Calculated properties

Crystal  Space group  System  Functional  Remark  Result  experiment
In₄Ga₃AlN₈  Pm, monoclinic  biaxial ε_∥ = -2%, (001) plane  DFT-PBE  -  computed smallest direct gap 0.519 eV  -
CoPd₂Ni  Cm, monoclinic  -  EAM (force field)  -  bulk modulus 173 GPa  -
gamma-silicon nitride  -  -  PBE0@PBE  -  computed band gap 5.4 eV  band gap = 4.85 eV (powder, soft X-ray emission and absorption)
cubic barium titanate  -  under 6 GPa pressure  DFT-PBEsol  doubtful  hole mass (harmonic mean over directions) 1.153 m_e  -
W₂MoO₉  Cmmm, orthorhombic  applied [001]–[100] shear of +3.38%  HSE06@PBE  -  computed smallest direct gap 2.610 eV  -
HfGeSi  Fdd2, orthorhombic  -  DFT-r2SCAN  -  formation energy -0.4 eV/atom  -
PbCdSb₄O₁₂  P3̄1m, trigonal  -  SevenNet-l3i5 (machine-learned potential)  -  shear modulus (Hill average) 42.43 GPa; Young's modulus (Hill average) 111.0 GPa; elastic constant C11 215.4 GPa; elastic constant C12 106.4 GPa; elastic constant C13 52.82 GPa; elastic constant C33 102.1 GPa  -
HfV4S5Se5  P3m1  at 2 GPa  vdW-DF-cx  -  density of states within about 0.4 eV of the Fermi level 0.620 states/eV per atom; spin polarisation near the Fermi level 12.81 %; largest spin moment on one atom 0.708 μB  -
MgZnO₂  R3̄m, rhombohedral  biaxial ε_∥ = +1%, (0001) plane  PET-OMat-S (machine-learned potential)  -  volume 10 Å³/atom  -
TaS2  -  sheet, +0.8% biaxial strain in its plane  PET-MAD-S 1.6 (machine-learned potential)  without LO-TO splitting  highest zone-center phonon frequency 356 cm-1  -
SrPbZr₂O₆  Pmm2, orthorhombic  -1.2% strain applied along the [010] axis  DFT-PBE  -  energy relative to the unstrained cell 1.309 meV/atom; uniaxial stress, positive in tension -2.207 GPa  -
BaSrPt₁₀  P6/mmm, hexagonal  -  LAK  -  density of states within about 0.4 eV of the Fermi level 0.705 states/eV per atom  -